r²SCAN gives Al4PAsSb2 [Pmm2] a lowest Γ-point phonon frequency excluding acoustic modes (imaginary reported as negative) of 63.17 cm^-1, a lattice thermal conductivity (κ_xx + κ_yy + κ_zz)/3 at 300 K of 30.67 W/mK and a directionally averaged lattice thermal conductivity at 300 K without isotope scattering of 31.14 W/mK. r2SCAN+D3(BJ)+SOC gives In2Al2SbAs3 [Cm, #8] a hole conductivity effective mass (directional harmonic mean) of 0.149 mₑ. SevenNet-l3i5 (machine-learned potential) gives Rb2KTeH [P4/mmm, #123] (+1% uniaxial deformation along [100]) an elastic strain energy of 0.262 meV atom⁻¹ and a uniaxial stress (+ tensile, − compressive) of 0.239 GPa. r²SCAN gives TaW3Si8 [Pmmm] a lattice parameter along the a axis of 3.223 Å, a b-axis length of 6.447 Å, a unit-cell parameter c of 7.891 Å, a ρ_calc of 9.693 g/cm3 and an average nearest-neighbour interatomic distance of 2.614 Å. r²SCAN predicts that CdSnAsSb [Cc, #9] has a lowest Γ-point phonon frequency excluding acoustic modes (imaginary reported as negative) of 39.05 cm^-1. PBEsol+D3 predicts that gamma-InSe [R3m] (+1.5% uniaxial strain along [1-100]) has an elastic strain energy of 1.066 meV atom⁻¹ and a uniaxial stress (+ tensile, − compressive) of 0.795 GPa. HSE06 gives AuCu [Pmma, #51] a formation energy from the elements of -0.09 eV/atom. When AuCu (phase not stated) is measured, the formation enthalpy is -4.46 kcal/mol (298.15 K). r²SCAN gives Mg3Mn2HgSe6 [P3m1, #156] (remark: not the ground state) a lowest Γ-point phonon frequency excluding acoustic modes (imaginary reported as negative) of 20.78 cm^-1. r²SCAN predicts that Ag2AsS3 [Imm2, #44] ((100) in-plane biaxial strain of -4.5%) (remark: doubtful) has an elastic strain energy of 22.91 meV atom⁻¹. r²SCAN gives Na6Ga2As3P [Cm] a ρ_calc of 3.088 g/cm3, an average nearest-neighbour interatomic distance of 2.685 Å, a lattice parameter along the a axis of 14.97 Å, a b-axis length of 6.289 Å, a unit-cell parameter c of 6.840 Å and a conventional-cell β of 117.1 degrees. r²SCAN gives Hf3Sc5In [Imm2, #44] an average bond length from Hf to its 12 closest atoms of 3.196 Å. HSE06 predicts that CdAgBi [P63mc] (on the lattice of SrAgBi) has a density of states within about 0.2 eV of the Fermi energy of 0.160 states/eV per atom. PET-OMAD-S (machine-learned potential) predicts that cadmium germanium phosphide chalcopyrite has a bulk modulus B of 72 GPa. HSE06 predicts that HfTiSe4 [Pmn2_1, #31] has a hole conductivity effective mass (directional harmonic mean) of 0.787 mₑ. LDA predicts that Nb2Ge3 [I4/mmm, #139] has a formation energy from the elements of -0.27 eV/atom. r2SCAN+rVV10 gives V2B3 [Cmcm] (+2% uniaxial strain along [100]) a cell volume per atom of 8.3 Å³/atom. As measured, unstrained V2B3 (Cmcm) has a volume of 8.41 Å³/atom (diffraction).